Simulation summary

MACE-MPA-0 (machine-learned potential) gives ordered AlTe₀.₅Se₀.₅ (Fmmm) a lowest zone-center optical phonon frequency (negative if imaginary) of -119.1 1/cm.
DFT (PBE) gives ordered Sn₀.₈₇₅Ge₀.₁₂₅ (P4̄3m) ((110) biaxial strain, ε = +0.75%) a ρ_calc of 5.289 g/cm³, a mean NN distance of 2.797 Å, a shortest Sn–neighbor distance in the first coordination shell of 2.747 Å, a maximum first-shell Sn–neighbour separation r_max of 2.882 Å and a lattice strain Δd/d0 of the (110) planes of -0.493 %.
HSE06@PBE gives CdMgSe₃Zn (P3m1) a calculated Eg^dir of 1.961 eV.
PBE0@PBE gives ordered Ga₀.₂Al₀.₈P (Imm2) (uniaxial strain ε = +1% along [010]) a calculated Eg^dir of 2.920 eV.
r2SCAN+rVV10 predicts that ReS₄W (P2₁/m) (under 6 GPa) has a DOS within ~0.4 eV of EF of 0.262 states/eV per atom.
DFT (PBE) gives a sheet of Sn2Ge2Se5S3 (remark: doubtful) an ionization energy of 5.9 eV.
SCAN gives Mo₃NbO₈ (C2/m) (remark: doubtful: the average over energy may be far from the value at the Fermi level itself, and can even change the other way) a DOS within ~0.4 eV of EF of 0.405 states/eV per atom.
PET-OMat-S (machine-learned potential) predicts that ordered HgS₀.₅Se₀.₅ (P3m1) ((0001) biaxial strain, ε = -1.2%) has a strain energy per atom of 2.121 meV/atom and a mean biaxial stress (tension positive) of -0.969 GPa.
HSE06@PBE gives an isolated sheet of GaS₂Tl (both in-plane lattice constants changed by +1%) (remark: doubtful) a CBM depth below vacuum of 5.2 eV.
HSEsol gives cubic perovskite CdF₃K a calculated electronic band gap of 5.0 eV.
DFT (PBEsol) predicts that Ba₂H₃NO₆ (P6̄2m) ((0001) biaxial strain, ε = +3.6%) (remark: without LO-TO splitting) has a highest-frequency Γ mode without LO–TO splitting of 3642 1/cm.
DFT (PBEsol) gives a sheet of VSe2 (+1% uniaxial strain along a shortest lattice vector) (remark: not the ground state) a WF of 5.0 eV.
DFT (PBE) gives Hf2Fe3Ge (P63/mmc) a maximum atom-resolved spin moment of 1.660 Bohr magnetons.
PET-OMAD-S (machine-learned potential) gives ordered Mg₀.₅Zn₀.₅Se (P3m1) ((0001) biaxial strain, ε = +1.6%) a volume of 25 Å3/atom.
DFT-LDA gives TiSn2SSe5 (P3m1) a compression modulus of 41 GPa.
DFT (PBE) gives YMnBi2 (I4/mmm) (+3% biaxial strain in the (100) plane) a DOS within ~0.2 eV of EF of 0.523 states/eV per atom, a spin polarization ratio near the Fermi energy of -49.37 %, a maximum atom-resolved spin moment of 3.890 Bohr magnetons, a strain energy per atom of 11.34 meV/atom and a mean biaxial stress (tension positive) of 2.365 GPa.
DFT-LDA gives TaTe₄W (P6̄m2) a DOS within ~0.2 eV of EF of 0.571 states/eV per atom.
DFT (PBE) predicts that BIn₂LaO₆ (R32) (remark: doubtful) has a reciprocal of the direction-averaged inverse hole effective mass of 1.446 m_0.
DFT (PBE) predicts that RuAl2 (I4/mmm) (at 12 GPa) has a relative volume change of -6.033 %.
Measurements on Ge2N2O (Cmc21) find a = 9.312, b = 5.755, c = 5.105 Å (time-of-flight neutron diffraction, on the paper's own axes). DFT (PBEsol) gives Ge2N2O (Cmc21) (-2.4% biaxial strain in the (100) plane) a unit-cell edge length a of 9.467 Å, a lattice parameter b of 5.656 Å, a c-axis length of 5.019 Å, a ρ_calc of 4.678 g/cm³, a mean NN distance of 1.801 Å and a shortest O–neighbor distance in the first coordination shell of 1.781 Å.
DFT (PBEsol) predicts that ordered ScTa₀.₅Nb₀.₅O₄ (Pnc2) has a ρ_calc of 5.942 g/cm³, a mean NN distance of 1.965 Å, a unit-cell edge length a of 5.011 Å, a lattice parameter b of 4.518 Å, a c-axis length of 12.14 Å and an average distance from the Sc site to its 6 nearest neighbors of 2.090 Å.
DFT (PBE) predicts that rock-salt CaO (Fm3̄m) (under 0.5 GPa) has a reciprocal of the direction-averaged inverse hole effective mass of 0.857 m_0.
r2SCAN+D3(BJ) predicts that ordered Al₀.₅In₀.₅CuO₂ (P3̄m1) (at the lattice parameters of ScCu₂InO₄) has a compression modulus of 103 GPa.
In experiments on LiGaS2 (Pna21), the volume is 20.01 Å³/atom (diffraction). PET-MAD-S 1.6 (machine-learned potential) predicts that LiGaS2 (P3m1) has a volume of 20 Å3/atom.
SevenNet-l3i5 (machine-learned potential) predicts that Al₂NiTa (I4/mmm) has a formation energy per atom of -0.2 eV atom⁻¹.
MACE-MPA-0 (machine-learned potential) predicts that NaCl-type PSc (under 16 GPa) (remark: without LO-TO splitting) has a highest-frequency Γ mode without LO–TO splitting of 393 1/cm.
In experiments on LaZn (Pm-3m), the volume is 26.37 Å³/atom (diffraction). DFT (PBE) gives LaZn (Pm3̄m) a volume of 27 Å3/atom.
EAM (force field) gives Mo₃Ti (Pm3̄n) a GH of 110.3 GPa, an E_Hill of 284.7 GPa, a single-crystal elastic constant C11 of 417.9 GPa, a single-crystal elastic constant C12 of 131.7 GPa, a single-crystal elastic constant C44 of 92.53 GPa and a VRH Poisson's ratio of 0.291.
MACE-MPA-0+D3(BJ) (machine-learned potential) gives ordered PbHf₀.₅Zr₀.₅O₃ (P4/mmm) (under 6 GPa) (remark: without LO-TO splitting) a highest-frequency Γ mode without LO–TO splitting of 802 1/cm.
HSE03 gives ordered Hf₀.₂₅Ti₀.₇₅NCl (Cmm2) a calculated Eg^dir of 1.611 eV.
DFT (PBE) predicts that O₄RuTa (P2₁/c) (remark: doubtful) has a DOS within ~0.4 eV of EF of 0.485 states/eV per atom and a spin polarization ratio near the Fermi energy of -61.04 %.
rVV10 gives Ni₄Pt (R3̄m) ((0001) biaxial strain, ε = +1%) a magnetization M of 0.6 μ_B/atom.